DFT results

r²SCAN gives c-Zr3N4 (space group I-43d, cubic) (-2% biaxial strain in the (001) plane) an energy relative to the unstrained cell of 12.73 meV/atom and a mean in-plane stress, positive in tension of -9.726 GPa. DSH predicts that ordered CoPSe0.25S0.75 (space group R3, rhombohedral) (-1.2% biaxial strain in the (10-10) plane) has a theoretical smallest direct gap of 2.440 eV. GGA-PBEsol predicts that LiCuGa2Se3S (space group P1, triclinic) has a bulk modulus of 56 GPa. r²SCAN predicts that YIn2Te2S2 (space group Cm, monoclinic) (on the lattice of ScIn2Te2S2) has a theoretical band gap of 0.00 eV. DFT-LDA gives Mg2HfO4 (space group C2/m) a theoretical band gap of 3.80 eV. HSE06+D3(BJ) predicts that cinnabar-type HgO has a theoretical band gap of 2.69 eV. When HgO (Pnma) is measured, the band gap is 2.2 eV (at an unstated temperature). GGA-PBEsol predicts that MgY3O (space group Pm-3m, cubic) has a transverse speed of sound in a polycrystal of 3.289 km/s and an elastic Debye temperature of 387.6 K. rSCAN predicts that CdY2Ag (space group P4/mmm) (+2.4% biaxial strain in the (001) plane, other dimensions held) has a density of states within about 0.2 eV of the Fermi level of 0.749 states/eV per atom and a mean Fermi velocity of 3.888 10⁵ m/s. r²SCAN predicts that Mg4SnSe2Te3 (space group R3m) (-1% biaxial strain in the (0001) plane) has a volume of 24.9 Å³ per atom. r²SCAN predicts that Cd3Zn3S4Se2 (space group P3m1, trigonal) has a lowest optical phonon at the zone centre (negative if imaginary) of 27.33 cm⁻¹, a mean lattice thermal conductivity at 300 K of 7.741 W/(m K), a lattice thermal conductivity across the c axis at 300 K of 8.697 W/(m K) and a mean lattice thermal conductivity at 300 K with a single isotope of each element of 8.027 W/(m K). GGA-PBEsol predicts that Sr2AlNbO6 (space group I4/m, tetragonal) (+1.2% uniaxial strain along [110]) has a lattice constant c of 7.747 Å, a density of 5.519 g/cm³, a mean distance to the nearest neighbour of 2.072 Å, a shortest distance from Al to its first shell of neighbours of 1.899 Å, a longest distance from Al to its first shell of neighbours of 1.939 Å and a mean transverse strain of -0.304 %. HSE gives B20 NiSi (space group P213) (remark: without LO-TO splitting) a top optical phonon of 384 cm⁻¹. Measurements on NiSi (Pnma) find a highest zone-centre phonon of 398 cm⁻¹ (film, Raman scattering at room temperature). r²SCAN gives La4O4TeS (space group Cmmm, orthorhombic) (-0.8% biaxial strain in the (100) plane) a lattice constant a of 5.765 Å, a lattice constant b of 12.80 Å, a lattice constant c of 5.691 Å, a density of 6.161 g/cm³, a mean distance to the nearest neighbour of 2.586 Å and a shortest distance from La to its first shell of neighbours of 2.366 Å. HSE predicts that MgMoO4 (space group I41/a, tetragonal) has a volume of 11.0 Å³ per atom. When MgMoO4 (C2/m) is measured, the volume is 13.23 Å³/atom (293 K, diffraction). SCAN predicts that MgLa2ZrO6 (space group R-3, rhombohedral) has an energy of formation of -3.70 eV per atom. HSEsol predicts that SrAgZn (space group Imm2, orthorhombic) has a density of states within about 0.2 eV of the Fermi level of 0.484 states/eV per atom. r2SCAN+rVV10 predicts that MnFe2Ga3 (space group Cmmm, orthorhombic) has a theoretical band gap of 0.00 eV. PET-OMat-S (machine-learned potential) gives ordered TiIn0.5Al1.5 (space group Cmmm, orthorhombic) an energy of formation of -0.31 eV per atom. GGA-PBEsol gives Cu2AuSn2 (space group P3m1, trigonal) a lowest optical phonon at the zone centre (negative if imaginary) of 41.98 cm⁻¹. GGA-PBEsol gives SnZnS2 (space group P-3m1) (remark: without LO-TO splitting) a top optical phonon of 248 cm⁻¹. DFT-LDA gives InAlO3 (space group R3c, rhombohedral) (remark: doubtful) a hole mass (harmonic mean over directions) of 2.729 m_e. r²SCAN predicts that SrS2 (space group C2/c, monoclinic) (on the lattice of CaS2) has a static permittivity of 8.5. r²SCAN gives ordered WSi1.75Ge0.25 (space group Imm2, orthorhombic) an energy of formation of -0.25 eV per atom. GGA-PBEsol gives Mo3Rh2Pt (space group P-6m2, hexagonal) a density of states within about 0.2 eV of the Fermi level of 0.849 states/eV per atom, a shear modulus (Hill average) of 115.1 GPa, a Young's modulus (Hill average) of 305.3 GPa, an elastic constant C11 of 415.2 GPa, an elastic constant C12 of 265.2 GPa and an elastic constant C13 of 182.7 GPa.